| formula | space group | system | observed | theory | cell volume per atom [Å³ per atom] |
|---|---|---|---|---|---|
| Ir1 Mg1 Ru1 Ti1 | F-43m, #216 | - | - | PET-MAD-S 1.6 (machine-learned potential) | 14 |
| Sr3GeO5 | P-43m | at 10 GPa | - | PBEsol | 15 |
| Li2HgSiS3Se | Cm | - | - | SevenNet-0 (machine-learned potential) | 22 |
| Ir1 Ni7 Ta4 | C2/m, #12 | - | - | r2SCAN+rVV10 | 13 |
| Ba2 F6 Pb1 | Immm, #71 | (010) plane strained biaxially by +0.8% | - | r2SCAN | 19 |
| Al1 N2 Ta2 V1 | P4/nmm, #129 | - | - | HSE06 | 12 |
| Mg1 Pb2 S3 | Immm, #71 | - | - | PET-OMat-S (machine-learned potential) | 24 |
| 15R-ZnS | R3m | -1.5% uniaxial strain along [1-100] | unstrained ZnS (15-layer polytype, R3m): volume = 19.85 Å³/atom (diffraction) | r2SCAN | 19 |
| Al3 As4 B2 Sb1 | R3m, #160 | - | - | HSE06 | 20 |
| Pd1 V8 | I4/mmm, #139 | at 1.5 gigapascals | - | r2SCAN | 13 |
| ordered Zn0.5Cd0.5Se0.5Te0.5 | R3m, #160 | - | - | r2SCAN | 29 |
| O8 Pb1 Si1 Sn5 | Imm2, #44 | - | - | PBEsol | 18 |
| Ir2 Mg1 Sn2 | P-3m1, #164 | - | - | PBEsol | 19 |
| ordered Mg0.4Zn0.6Se | R3m, #160 | - | - | PBEsol | 24 |
| N4 Nb2 Ta1 V1 | Pmm2, #25 | - | - | optB88-vdW | 11 |
| Cu1 Ni1 P2 Y1 | I-4m2, #119 | - | - | rSCAN | 14 |
| Se4 Ta1 Te2 Zr2 | P3m1, #156 | - | - | rVV10 | 27 |
| ordered Ga0.5Al0.5O | R-3m, #166 | +1.2% uniaxial deformation along [1-100] | - | AM05 | 10 |
| ordered NaCaAs0.75P0.25 | P-43m, #215 | - | - | PET-OMAD-S (machine-learned potential) | 27 |
| Sr2BeP2 | Cmc21 | - | - | HSE12s | 25 |
| Ca1 I3 Tl1 | P2_1/m, #11 | - | - | rVV10 | 41 |
| Al2 Ru3 W1 | P4/mmm, #123 | (100) plane strained biaxially by +1% | - | PET-OMat-S (machine-learned potential) | 14 |
| Al1 Cu1 Ru1 | P-3m1, #164 | - | - | r2SCAN+SOC | 13 |
| Cu3 Pd1 | R-3m, #166 | - | Cu3 Pd1 (P4/mmm): volume = 12.50 Å³/atom (diffraction) | mBEEF | 12 |